Benchmark for Sr5As3H (P63/mcm)

Lattice constant c
- calculated, r2SCAN meta-GGA: 7.13 Å
- calculated, GGA-PBEsol: 6.996 Å
- lab: 7.302 Å

Volume
- calculated, PET-OMAD-S (machine-learned potential): 26.51 Å³/atom
- calculated, r²SCAN+rVV10: 27.07 Å³/atom
- calculated, GGA-PBEsol: 26.61 Å³/atom
- lab: 27.93 Å³/atom (diffraction)

Lattice constant a
- calculated, GGA-PBEsol: 8.891 Å
- calculated, r2SCAN meta-GGA: 8.967 Å
- lab: 8.917 Å (diffraction)